| Formula | Symmetry | System | Method | Remark | Highest-frequency Γ mode without LO–TO splitting [cm-1] | lab value |
|---|---|---|---|---|---|---|
| CNbOZr | #123 | - | GGA-PBEsol | without LO-TO splitting | 530 | - |
| BaSrCdAs2 | Cmc21 | - | r²SCAN | without LO-TO splitting | 175 | - |
| MgPdCuSi | F-43m | - | GAM | without LO-TO splitting | 333 | - |
| CaMg3Se4 | Cm | - | GGA-PBEsol | without LO-TO splitting | 299 | - |
| AsCaClMg | #166 | - | HSE06+D3 | without LO-TO splitting | 304 | - |
| ordered Sn0.25Si0.75 | #10 | - | r²SCAN | without LO-TO splitting | 475 | - |
| AgAu2In | #123 | - | HSE | without LO-TO splitting | 140 | - |
| Cs2Hg3S8Zr2 | #2 | - | HSE | without LO-TO splitting | 388 | - |
| CuMgTiZn | #216 | at 15 GPa | HSE | without LO-TO splitting | 340 | - |
| SiSn | R-3m | - | GGA-PBEsol | without LO-TO splitting | 447 | - |
| Fe5V3 | #155 | on the lattice of Mn3Fe5 | PET-OMat-S (machine-learned potential) | without LO-TO splitting | 340 | - |
| Ba3Sb2O8 | R-3m | - | r2SCAN+D3(BJ) | without LO-TO splitting | 778 | - |
| zinc-blende gallium nitride | - | - | GFN1-xTB (tight binding) | without LO-TO splitting | 409 | highest zone-centre phonon 552 cm⁻¹ |
| ordered AlP0.6As0.4 | #160 | +2.4% biaxial strain in the (0001) plane | r²SCAN | without LO-TO splitting | 461 | - |
| HfMnRuTi | #99 | - | r²SCAN | without LO-TO splitting | 262 | - |
| CdHgNiRh | #216 | on the lattice of CdRhNiIn | MACE-MPA-0 (machine-learned potential) | without LO-TO splitting | 167 | - |